DFT (LDA) gives UAu2Sn in R-3m a density of electronic states g(E) within roughly 0.4 eV on either side of the Fermi level of 1.882 states/eV per atom and a largest local magnetic moment (spin contribution) of 1.960 μB.

DFT (r2SCAN) gives Sr6LiMgIn4 in C2/m (uniaxially strained by -1.5% along [100]) a density of electronic states g(E) within roughly 0.4 eV on either side of the Fermi level of 0.670 states/eV per atom.

DFT-PBEsol predicts that FeCo6Ga3 in P21/m (+1.5% uniaxial strain along [100]) has a density of electronic states g(E) within roughly 0.4 eV on either side of the Fermi level of 0.846 states/eV per atom, a near-E_F spin polarization of -41.66 %, a largest local magnetic moment (spin contribution) of 2.760 μB, a ΔE vs. the undeformed cell of 1.573 meV atom⁻¹ and an axial stress under uniaxial loading (tensile positive) of 2.965 GPa.

DFT-PBEsol predicts that MnFe3N4 in Fmm2 has a density of electronic states g(E) within roughly 0.4 eV on either side of the Fermi level of 0.797 states/eV per atom.

DFT (r2SCAN) predicts that TaTiAl10 in R-3 (-1% (11-20) biaxial strain) has a density of electronic states g(E) within roughly 0.4 eV on either side of the Fermi level of 0.414 states/eV per atom, a ΔE vs. the undeformed cell of 2.486 meV atom⁻¹ and an average in-plane stress (σ_xx + σ_yy)/2 (tensile > 0) of -2.542 GPa.

DFT-PBEsol predicts that Ta2CoIrGe2 in Pmc21 (+2.4% biaxial strain in (100), no Poisson relaxation) (remark: doubtful: the average over energy may be far from the value at the Fermi level itself, and can even change the other way) has a density of electronic states g(E) within roughly 0.4 eV on either side of the Fermi level of 0.474 states/eV per atom.

DFT-PBEsol gives MoTlOF2 in P4/mmm (Pmmm site ordering) a density of electronic states g(E) within roughly 0.4 eV on either side of the Fermi level of 0.591 states/eV per atom and an energy relative to the P4/mmm ordering of 0.004 meV atom⁻¹.

GFN1-xTB (tight binding) predicts that RePt3S8 in C2/m has a density of electronic states g(E) within roughly 0.4 eV on either side of the Fermi level of 0.505 states/eV per atom.

When unstrained Ca2FeO3Cl (P4/nmm) is measured, the ordered moment is 3.89 μB (for Fe, 4 K, neutron powder diffraction). DFT (r2SCAN) gives Ca2FeO3Cl in P4/nmm (+1% (001) biaxial strain) a density of electronic states g(E) within roughly 0.4 eV on either side of the Fermi level of 0.120 states/eV per atom, a near-E_F spin polarization of -48.98 %, a largest local magnetic moment (spin contribution) of 3.962 μB, a ΔE vs. the undeformed cell of 1.681 meV atom⁻¹ and an average in-plane stress (σ_xx + σ_yy)/2 (tensile > 0) of 2.023 GPa.

DFT (LDA) predicts that Ba3Ni2O6 in I4/mmm has a density of electronic states g(E) within roughly 0.4 eV on either side of the Fermi level of 0.729 states/eV per atom, a near-E_F spin polarization of -0.92 % and a largest local magnetic moment (spin contribution) of 0.292 μB.

DFT (LDA) predicts that Ge4Si5C3 in P3m1 (+1.6% biaxial strain in the (0001) plane, other dimensions held) has a density of electronic states g(E) within roughly 0.4 eV on either side of the Fermi level of 0.119 states/eV per atom.

PBEsol+D3(BJ) predicts that C18H10Cl2P2O4 in P21/c has a density of electronic states g(E) within roughly 0.4 eV on either side of the Fermi level of 0.077 states/eV per atom.

hybrid DFT (HSE06) gives CrV2CN2 in Fmmm (+0.5% (001) biaxial strain) a density of electronic states g(E) within roughly 0.4 eV on either side of the Fermi level of 0.207 states/eV per atom, a near-E_F spin polarization of 10.49 % and a largest local magnetic moment (spin contribution) of 2.106 μB.

r2SCAN+rVV10 gives VRe3Te8 in R-3m a density of electronic states g(E) within roughly 0.4 eV on either side of the Fermi level of 0.702 states/eV per atom.

DFT (r2SCAN) gives Nb6Pd7 in R-3m a density of electronic states g(E) within roughly 0.4 eV on either side of the Fermi level of 1.030 states/eV per atom.

DFT-PBEsol predicts that Zr2WTi2C5 in R3m (R3m order with 25% unlike pairs) has a density of electronic states g(E) within roughly 0.4 eV on either side of the Fermi level of 0.258 states/eV per atom and a total energy with respect to the R-3m configuration with 0% unlike-atom pairs of 5.188 meV atom⁻¹.

DFT-PBEsol gives Cu6MoO8 in Pm-3 (uniaxially strained by -2.4% along [110]) a density of electronic states g(E) within roughly 0.4 eV on either side of the Fermi level of 0.719 states/eV per atom, a ΔE vs. the undeformed cell of 0.789 meV atom⁻¹ and an axial stress under uniaxial loading (tensile positive) of -0.902 GPa.

DFT-PBEsol predicts that TiCr2AlC2 (chromium titanium aluminium carbide) in P63/mmc (+2.25% shear deformation between [11-20] and [0001]) has a density of electronic states g(E) within roughly 0.4 eV on either side of the Fermi level of 0.668 states/eV per atom, a near-E_F spin polarization of 15.53 %, a largest local magnetic moment (spin contribution) of 0.660 μB, a ΔE vs. the undeformed cell of 2.303 meV atom⁻¹ and a shear stress τ of 3.113 GPa.

DFT (LDA) gives Co3Al2Si in P4/mmm (spin-paired calculation) a density of electronic states g(E) within roughly 0.4 eV on either side of the Fermi level of 0.608 states/eV per atom.

DFT (LDA) predicts that ScU3Cu8Si8 in I4mm (+4.5% (001) biaxial strain) has a density of electronic states g(E) within roughly 0.4 eV on either side of the Fermi level of 1.209 states/eV per atom, a near-E_F spin polarization of 64.09 % and a largest local magnetic moment (spin contribution) of 1.806 μB.

BEEF-vdW gives Pt6FeIr in P-3m1 (using the Rh6FeIr cell parameters) a density of electronic states g(E) within roughly 0.4 eV on either side of the Fermi level of 1.236 states/eV per atom, a near-E_F spin polarization of -12.47 % and a largest local magnetic moment (spin contribution) of 3.119 μB.

DFT (LDA) predicts that MoNi9Sb2 in P4/mmm has a density of electronic states g(E) within roughly 0.4 eV on either side of the Fermi level of 0.969 states/eV per atom.

LAK gives BaSr2RuSb2O6 in P3m1 (+3% biaxial strain in (0001), no Poisson relaxation) a density of electronic states g(E) within roughly 0.4 eV on either side of the Fermi level of 0.297 states/eV per atom.

DFT (r2SCAN) gives Ta8Co3NiAl12 in R-3m (at 2.5 GPa) a density of electronic states g(E) within roughly 0.4 eV on either side of the Fermi level of 0.689 states/eV per atom.

hybrid DFT (HSE06) predicts that Mo5Ge3 in I4/mcm (uniaxially strained by +0.75% along [001]) has a density of electronic states g(E) within roughly 0.4 eV on either side of the Fermi level of 0.504 states/eV per atom.

TM gives BaPtBiO6 in P312 (remark: doubtful: the average over energy may be far from the value at the Fermi level itself, and can even change the other way) a density of electronic states g(E) within roughly 0.4 eV on either side of the Fermi level of 0.623 states/eV per atom.

optB88-vdW predicts that K4NiO4 in C2/m (spin-polarized, FM) has a density of electronic states g(E) within roughly 0.4 eV on either side of the Fermi level of 0.650 states/eV per atom, a near-E_F spin polarization of -80.87 % and a largest local magnetic moment (spin contribution) of 0.852 μB.

DFT-PBEsol predicts that TiV3Si2C6 in P3m1 (using the TiMo3Si2C6 cell parameters) (remark: doubtful: the average over energy may be far from the value at the Fermi level itself, and can even change the other way) has a density of electronic states g(E) within roughly 0.4 eV on either side of the Fermi level of 0.479 states/eV per atom.

rVV10 predicts that Sc4WMn5 in P4/mmm (spins ferromagnetic) has a density of electronic states g(E) within roughly 0.4 eV on either side of the Fermi level of 1.188 states/eV per atom, a near-E_F spin polarization of -50.32 % and a largest local magnetic moment (spin contribution) of 2.053 μB.

DFT-PBEsol gives CaMn2P2 in I4/mmm (spin-paired calculation) a density of electronic states g(E) within roughly 0.4 eV on either side of the Fermi level of 1.008 states/eV per atom and a ΔE vs. FM start of 51.92 meV per Mn atom.

hybrid DFT (HSE06) predicts that Ba5Sr3Ca2Zn2 in Imm2 has a density of electronic states g(E) within roughly 0.4 eV on either side of the Fermi level of 1.006 states/eV per atom.

DFT (r2SCAN) predicts that Pd4CoIr7 in C2 has a density of electronic states g(E) within roughly 0.4 eV on either side of the Fermi level of 1.034 states/eV per atom, a near-E_F spin polarization of 1.42 % and a largest local magnetic moment (spin contribution) of 2.142 μB.